DFT results

Within PET-MAD-S 1.6 (machine-learned potential), Cs₂SSb₂SeTe₂ (P1) is found to have a cell volume per atom of 43.0 Å³ per atom.
AuRu₂Sc₃ (Cmmm) was studied in rev-vdW-DF2, where its theoretical bandgap equals 0.00 eV.
NNb (I4₁md) (+1.2% biaxial strain in the (001) plane) was studied in PBEsol+DMFT, where its theoretical bandgap equals 0.67 eV. As measured, unstrained NNb (Fm-3m) has a band gap of 0 eV (a metal, no gap).
Al₃CuN₂S₂ (P-4m2) was studied in HISS, where its cell volume per atom equals 13.8 Å³ per atom.
Pd₂ScY (Fm-3m) (on the lattice of YScCu2) was studied in DFT (r2SCAN), where its theoretical bandgap equals 0.00 eV.
BaCu₃O₄ (Cmmm) was studied in MACE-MPA-0 (machine-learned potential) (remark: without LO-TO splitting), where its top zone-centre optical mode equals 520 cm^-1.
Within hybrid DFT (HSE06), SnSi3 (Pmmn) (-0.75% biaxial strain in the (010) plane) is found to have a theoretical lowest direct bandgap of 0.932 eV, a strain energy of 1.457 meV atom⁻¹ and a direction-averaged in-plane stress σip (positive for tension) of -1.344 GPa.
ordered Mg₀.₇₅Zn₀.₂₅Te (I-42m) was studied in DFT (r2SCAN), where its cell volume per atom equals 32.5 Å³ per atom.
Ca₂P₂Sn (Cmc2₁) was studied in DFT (r2SCAN), where its cell volume per atom equals 24.5 Å³ per atom.
W2V2Si3Ge (Pm) (on the lattice of W2Ti2Si3Ge) was studied in DFT (r2SCAN), where its mean density of states in a window of roughly ±0.2 eV centred on EF equals 0.662 states/eV per atom.
Within DFT (r2SCAN), Cl₆CsInKLu (R3) (on the lattice of CsKScInCl6) is found to have a lowest ω_opt(Γ) (< 0 if imaginary) of 40.03 cm^-1, an average ε∞ of 3.016, a mean long-wavelength refractive index of 1.737 and a double refraction (ne − no) of -0.028.
SiTe₂ (Ibam) was studied in r2SCAN+D3(BJ), where its ΔHf equals -0.05 eV per atom.
Within PET-MAD-S 1.6 (machine-learned potential), Cl₆IrK₂Li (I4/m) (remark: without LO-TO splitting) is found to have a top zone-centre optical mode of 339 cm^-1.
Al₂In₂PSb₃ (P-4m2) was studied in r2SCAN+SOC, where its ΔHf equals -0.27 eV per atom.
AlNbO₆Sr₂ (Fm-3m) (-0.8% uniaxial strain along [110]) was studied in DFT (r2SCAN) (remark: without LO-TO splitting), where its top zone-centre optical mode equals 854 cm^-1.
NaPZn (P4/nmm) was studied in DFT (PBEsol) (remark: without LO-TO splitting), where its top zone-centre optical mode equals 296 cm^-1.